First-principles data

compound, space group, experiment, theory, remark, V/N [Å3/atom]
V₄Ru₃Co, No. 123, -, MACE-MPA-0 (machine-learned potential), -, 13.2
Mg₈In₆AlCd, No. 139, -, r2SCAN, -, 22.0
Cd₅S₄Se, No. 82, -, HSE06, -, 26.1
Cu2Au3Sn, P1, -, PBEsol, "doubtful: the cells may differ in a second way, such as a distortion that only some of them made, so their differences needn't come from the stated change", 16.2
ZnAl2SiN4, I-42m, -, SG4, -, 10.3
CdHgZn₆Te₈, No. 8, -, PBEsol, -, 29.5
YSeF, No. 129, YSeF (Pnma): volume 21.28 Å³/atom (diffraction), PBEsol, -, 17.2
HfTiSi, No. 189, -, PET-OMat-S (machine-learned potential), -, 17.3
HgIn₄As₄Se, No. 160, -, PBEsol, -, 28.3
Cs₂Tl₃IBr₄, No. 8, -, PBEsol, -, 41.2
La3RhZn3Ge2, P-62m, -, PBEsol, -, 21.0
MnTe2, P-3m1, MnTe2 (Pa-3): volume 27.89 Å³/atom (diffraction), LDA, doubtful, 22.7